First-principles data

antiperovskite Sr3NSb (Pm-3m) by PET-OMAD-S (machine-learned potential) (remark: without LO-TO splitting) → highest-frequency Γ mode without LO–TO splitting 245 cm-1
breithauptite (NiSb) (P63/mmc), at 15 GPa by DFT (PBE) → average DOS within approximately ±0.2 eV of the Fermi level 0.408 states/eV per atom
γ-molybdenum monocarbide by revPBE → bulk resistivity × MFP, basal plane 15.71 10⁻¹⁶ Ω m², ρλ figure of merit for c-axis transport 19.10 10⁻¹⁶ Ω m²
Sc4Se3N (Pm-3m) by PET-OMAD-S (machine-learned potential) → average volume per atom 18 A^3/atom
cubic boron arsenide, +1.2% biaxial strain in the (001) plane by PBEsol on HSE06 bands + SOC → isotropic average of the electron mobility at T = 300 K 2018 cm²/(V s), μn (∥ strain plane, avg., 300 K) 2806 cm²/(V s), electron drift mobility at 300 K, perpendicular to the strain plane 442.9 cm²/(V s), 300 K hole mobility μp, avg. over crystal directions 5829 cm²/(V s), average hole mobility in the strained plane at 300 K 6042 cm²/(V s), hole mobility μh normal to the plane of strain at 300 K 5401 cm²/(V s)
gold(I) bromide (Cmcm) by r²SCAN+D4 → theoretical E_gap 0.0 eV
MgZnSSe (Pmm2), +1.6% biaxial strain in the (010) plane by DFT (PBEsol) → bulk modulus B 57 GPa
rock-salt strontium oxide by PBEsol+D3(BJ) → average volume per atom 16 A^3/atom [experiment: volume 14.99 Å³/atom (diffraction)]
NaCl-type calcium telluride, at 4 GPa by hybrid DFT (HSE06) → theoretical E_gap 2.0 eV [experiment: CaTe (Fm-3m) at ambient pressure: optical gap 4.1 eV]
Li3Au (Fm-3m), +3% uniaxial strain along [001] by WC → average DOS within approximately ±0.2 eV of the Fermi level 0.326 states/eV per atom, average Fermi velocity 7.345 10⁵ m/s
TaNbIr6 (Fm-3m) by DFT (PBEsol) → vL (polycrystal) 5.714 km/s, speed of sound (shear waves, polycrystal) 3.370 km/s, θD^el 454.3 K
NiCuAl (P3m1) by DFT (PBEsol) → average volume per atom 12 A^3/atom